Task: estimate the DFT-PBEsol result for hexagonal intermetallic ZrNiCdAl (P6̄m2, No. 187) (remark: without LO-TO splitting).
Answer: top optical phonon 315 cm-1

Q: What does DFT-PBEsol give for tetragonal V₂LaSi₂C (P4/mmm, No. 123) (remark: without LO-TO splitting)?
A: The top optical phonon is 623 cm-1.

Q: What does DFT-HSE06 give for cubic TiPH (F4̄3m, No. 216) (remark: without LO-TO splitting)?
A: The top optical phonon is 420 cm-1.

Task: estimate the DFT-HSE06 result for LiYPdSi (F-43m) (remark: without LO-TO splitting).
Answer: top optical phonon 356 cm-1

Q: What does DFT-PBEsol give for cubic lead aluminum tantalum oxide Pb₂AlTaO₆ (Fm3̄m, No. 225) (remark: without LO-TO splitting)?
A: The top optical phonon is 826 cm-1.

Q: What does rev-vdW-DF2 give for tetragonal strontium gold tin silicide SrAuSn₂Si (I4mm, No. 107) (remark: without LO-TO splitting)?
A: The top optical phonon is 325 cm-1.

Task: estimate the DFT-r2SCAN result for L21 GaCo₂Ti (ε_biax = +3% in the (001) plane) (remark: without LO-TO splitting).
Answer: top optical phonon 284 cm-1

Task: estimate the MACE-MPA-0 (machine-learned potential) result for tetragonal niobium chromium nitride NbCrN (P4/nmm, No. 129) (remark: without LO-TO splitting).
Answer: top optical phonon 525 cm-1

Task: estimate the DFT-HSE06 result for FeCuAl (P4/nmm) (remark: without LO-TO splitting).
Answer: top optical phonon 298 cm-1

Task: estimate the PET-OMAD-S (machine-learned potential) result for Sn3Ge4C (P3m1) (+2% uniaxial strain along [0001], other dimensions held) (remark: without LO-TO splitting).
Answer: top optical phonon 556 cm-1

Task: estimate the DFT-r2SCAN result for Ag2CO3 (P21/m) (at 2.5 GPa) (remark: without LO-TO splitting).
Answer: top optical phonon 1532 cm-1

Q: What does MACE-MPA-0 (machine-learned potential) give for Hg2Be3S3Te2 (R3m) (remark: without LO-TO splitting)?
A: The top optical phonon is 587 cm-1.

Task: estimate the r2SCAN+D3(BJ) result for InTaO4 (C2/m) (+1.5% uniaxial strain along [010]) (remark: without LO-TO splitting).
Answer: top optical phonon 918 cm-1
Experiment gives unstrained InTaO4 (P2/c) a highest zone-centre phonon of 829 cm⁻¹ (powder, Raman scattering).

Task: estimate the DFT-PBEsol result for SnGe (Pmna) (+1% uniaxial strain along [010]) (remark: without LO-TO splitting).
Answer: top optical phonon 259 cm-1

Q: What does DFT-PBEsol give for KCuSe (Cmcm) (on the lattice of KCuS) (remark: without LO-TO splitting)?
A: The top optical phonon is 344 cm-1.

Task: estimate the DFT-PBEsol result for cubic Mg₄P₆As₁₂S (I4̄3m, No. 217) (remark: without LO-TO splitting).
Answer: top optical phonon 413 cm-1

Q: What does DFT-HSE06 give for tetragonal ordered Cd₀.₂₅Hg₀.₂₅Zn₀.₅S (P4̄2m, No. 111) (strained +1.8% in shear between [110] and [001]) (remark: without LO-TO splitting)?
A: The top optical phonon is 304 cm-1.

Q: What does DFT-PBEsol give for hexagonal rubidium lithium selenide RbLiSe (P6̄m2, No. 187) (remark: without LO-TO splitting)?
A: The top optical phonon is 356 cm-1.

Q: What does DFT-HSE06 give for orthorhombic intermetallic Hf₂ZrGa₃Al₆ (Fmmm, No. 69) (ε_biax = +1.6% in the (001) plane) (remark: without LO-TO splitting)?
A: The top optical phonon is 312 cm-1.

Q: What does DFT-r2SCAN give for tetragonal intermetallic ScNbMoGa (P4mm, No. 99) (ε_biax = -0.5% in the (110) plane) (remark: without LO-TO splitting)?
A: The top optical phonon is 274 cm-1.

Task: estimate the DFT-PBEsol result for rhombohedral intermetallic TaNbCo₃Cu (R3m, No. 160) (remark: without LO-TO splitting).
Answer: top optical phonon 393 cm-1

Task: estimate the DFT-r2SCAN result for anti-La2O3-type Mg₃Sb₂ (uniaxial strain ε = +1% along [0001]) (remark: without LO-TO splitting).
Answer: top optical phonon 249 cm-1

Task: estimate the DFT-PBEsol result for Pb2Si3C4Ge (I-4m2) (on the lattice of Sn2Si3C4Ge) (remark: without LO-TO splitting).
Answer: top optical phonon 717 cm-1

Q: What does DFT-r2SCAN give for GaAl3P2As2 (R3m) (remark: without LO-TO splitting)?
A: The top optical phonon is 450 cm-1.

Task: estimate the PET-OMat-S (machine-learned potential) result for tetragonal intermetallic Pt₃RhCu₂Al₆ (I4mm, No. 107) (ε_biax = -1% in the (001) plane) (remark: without LO-TO splitting).
Answer: top optical phonon 327 cm-1

Q: What does DFT-r2SCAN give for orthorhombic barium strontium copper arsenide BaSrCuAs₂ (Cmc2₁, No. 36) (strained +3% in shear between [001] and [010]) (remark: doubtful: it relaxed to a cell whose proportions differ from the given one's by over 8%; without LO-TO splitting)?
A: The top optical phonon is 225 cm-1.

Task: estimate the DFT-HSE06 result for MgTe (F-43m) (on the lattice of MnTe) (remark: without LO-TO splitting).
Answer: top optical phonon 245 cm-1
Measurements on unstrained MgTe (phase not stated) find a zone-centre TO phonon of 235 cm⁻¹ (300 K, Raman spectroscopy).

Task: estimate the DFT-r2SCAN result for rhombohedral ordered Cd₀.₄Zn₀.₆S₀.₂Se₀.₈ (R3m, No. 160) (ε_biax = -1.5% in the (112̄0) plane) (remark: without LO-TO splitting).
Answer: top optical phonon 325 cm-1

Task: estimate the DFT-PBEsol result for orthorhombic intermetallic La₂NiGa (Amm2, No. 38) (remark: without LO-TO splitting).
Answer: top optical phonon 226 cm-1

Q: What does DFT-r2SCAN give for IrAsTe (Pmn21) (+1% biaxial strain in the (100) plane) (remark: without LO-TO splitting)?
A: The top optical phonon is 261 cm-1.

Q: What does DFT-r2SCAN give for tetragonal hafnium telluride HfTe (I4₁md, No. 109) (remark: without LO-TO splitting)?
A: The top optical phonon is 181 cm-1.

Task: estimate the MACE-MPA-0 (machine-learned potential) result for orthorhombic intermetallic ZrIr₂ (Cmmm, No. 65) (remark: without LO-TO splitting).
Answer: top optical phonon 220 cm-1